Simulation summary

Within DFT-LDA, Al2PAs (Cm) (remark: doubtful) is found to have an electron band mass of 0.32 m₀.
HfMo2N6Ti2Zr (Pm, no. 6) (biaxial ε∥ = +1%, (001) plane) was studied in r2SCAN meta-GGA, where its electronic density of states near the Fermi level (within about 0.4 eV) equals 0.301 states/eV per atom, its strain-induced change in total energy equals 2.931 meV per atom and its mean in-plane stress (negative in compression) equals 4.515 GPa.
fluorite-type CoSi2 (biaxial ε∥ = -2%, (001) plane) was studied in GFN1-xTB (tight binding) (remark: without LO-TO splitting), where its highest phonon wavenumber at q = 0 (without LO–TO splitting) equals 353 cm-1.
Within SevenNet-l3i5 (machine-learned potential), Bi (Fm-3m, no. 225) is found to have a V/N of 31.6 Å^3/atom. When Bi (R-3m) is measured, the volume is 35.39 Å³/atom (diffraction).
HfO8Ti2Zr (Pmm2, no. 25) (uniaxial [001] strain of +2.4%) was studied in MACE-MPA-0+D3(BJ) (machine-learned potential), where its strain-induced change in total energy equals 2.819 meV per atom and its uniaxial normal stress (compression negative) equals 2.932 GPa.
Within DFT (PBE), Ge11Pb (P3m1, no. 156) is found to have a V/N of 25.3 Å^3/atom.
AgGaMg2Se4 (Pmn21, no. 31) (biaxial ε∥ = +3.6%, (010) plane) was studied in r2SCAN meta-GGA, where its computed minimum direct band gap equals 1.752 eV.
Within DFT (PBE), InGaAsSb (R3m) (at 2 GPa) is found to have an a-axis lattice constant of 4.329 Å, a length of lattice vector c of 21.20 Å, a theoretical density of 5.520 g/cm^3, an average nearest-neighbor distance of 2.557 Å, a shortest bond length from In to its first coordination sphere of 2.651 Å and a first-shell In bond distance (max.) of 2.830 Å.
Within DFT-LDA, Al4Ba (I4/mmm, no. 139) is found to have a minimum optical phonon frequency ω_min at the Γ point (imaginary modes negative) of 79.24 cm-1.
Ge9Si2Sn (Cm, no. 8) (+4.5% [010] uniaxial strain, lateral dimensions fixed) was studied in r2SCAN meta-GGA, where its average nearest-neighbor distance equals 2.467 Å, its shortest bond length from Sn to its first coordination sphere equals 2.612 Å and its first-shell Sn bond distance (max.) equals 2.625 Å.
A sheet of Nb2MoReSeS7 (-1.5% biaxial strain in its plane) was studied in DFT (PBEsol), where its electronic density of states near the Fermi level (within about 0.2 eV) equals 0.396 states/eV per atom, its strain-induced change in total energy equals 6.862 meV per atom and its average in-plane stress σ2D (+ tensile, − compressive) equals -2.291 N/m.
Within PET-MAD-S 1.6 (machine-learned potential), NaHg3 (Pm-3m) is found to have a formation enthalpy of -0.19 eV atom⁻¹.
GeMgS6Y2 (P-6m2, no. 187) was studied in DFT (PBEsol), where its computed energy band gap equals 0.00 eV.
Within PET-MAD-S 1.6+D3(BJ) (machine-learned potential), beta-GaSe (P63/mmc, no. 194) (biaxial ε∥ = -0.75%, (0001) plane) is found to have a V/N of 24.1 Å^3/atom. Experimentally, unstrained GaSe (P63/mmc) has a volume of 24.13 Å³/atom (diffraction).
Within PET-OMat-S (machine-learned potential), GeSi3TiZr (C2, no. 5) (biaxial ε∥ = -3%, (001) plane) is found to have a strain-induced change in total energy of 25.33 meV per atom and a mean in-plane stress (negative in compression) of -9.007 GPa.
Within HSE03, SnO (Pmn21) (-3% biaxial strain in the (010) plane) is found to have a computed energy band gap of 1.88 eV. In experiments on unstrained SnO (P4/nmm), the band gap is 0.7 eV.
BaI3K (P4/mbm, no. 127) was studied in PET-MAD-S 1.6 (machine-learned potential), where its V/N equals 54.3 Å^3/atom.
Sb3Al4P4As3 (R3m) was studied in r²SCAN+D3(BJ), where its V/N equals 23.7 Å^3/atom.
In3Pd8Sn (P-6m2, no. 187) was studied in DFT (PBE), where its formation enthalpy equals -0.49 eV atom⁻¹.
Within SevenNet-l3i5 (machine-learned potential), Cd2HgO3 (Cm, no. 8) is found to have a GH of 14.64 GPa, a modulus of elasticity (Hill average) of 41.46 GPa, a Poisson's ratio (Voigt–Reuss–Hill average) of 0.416, a longitudinal sound speed in the polycrystalline material of 3.684 km/s, a transverse elastic wave velocity in the polycrystal of 1.399 km/s and a ΘD (elastic) of 182.0 K.
HfO2 (P42/nmc) was studied in DFT (PBEsol), where its average high-frequency dielectric constant equals 4.988. When HfO2 (phase not stated) is measured, the electronic permittivity is 4 (from refractive index squared).
Within PET-OMat-S (machine-learned potential), NaK3H4 (Pmmm) is found to have a minimum optical phonon frequency ω_min at the Γ point (imaginary modes negative) of -113.8 cm-1.
Within vdW-DF-C09, AlInO3 (R3m, no. 160) (remark: doubtful) is found to have an electronic density of states near the Fermi level (within about 0.2 eV) of 0.164 states/eV per atom.
FeO12Pb4RuTa2 (I4/mmm, no. 139) was studied in r2SCAN meta-GGA, where its formation enthalpy equals -1.93 eV atom⁻¹.
Within PET-MAD-S 1.6+D3(BJ) (machine-learned potential), InSe (R3m, no. 160) (under 1.5 GPa) is found to have a V/N of 27.9 Å^3/atom.
Within SCAN, NbSn2Te6 (C2/m, no. 12) (constrained to the NbPt2Te6 lattice) is found to have a computed energy band gap of 0.00 eV.
Cd2SSe (R3m) (+1% biaxial strain in the (0001) plane) was studied in DFT (PBEsol), where its computed energy band gap equals 0.61 eV.
Within MACE-MPA-0 (machine-learned potential), HgTe2Zn (P3m1, no. 156) is found to have a formation enthalpy of -0.32 eV atom⁻¹.
In3Ga2P5 (I-4m2) (+2.4% uniaxial strain along [100]) was studied in PET-MAD-S 1.6 (machine-learned potential), where its strain-induced change in total energy equals 4.213 meV per atom and its uniaxial normal stress (compression negative) equals 2.386 GPa.
KLaO6Zr2 (I-42m, no. 121) was studied in PBEsol+D3(BJ) (remark: without LO-TO splitting), where its highest phonon wavenumber at q = 0 (without LO–TO splitting) equals 797 cm-1.
A sheet of Nb2SSe7Ta2 was studied in DFT (PBEsol), where its computed energy band gap equals 0.00 eV.
Si2TiV (R-3m, no. 166) was studied in PET-MAD-S 1.6 (machine-learned potential), where its formation enthalpy equals -0.26 eV atom⁻¹.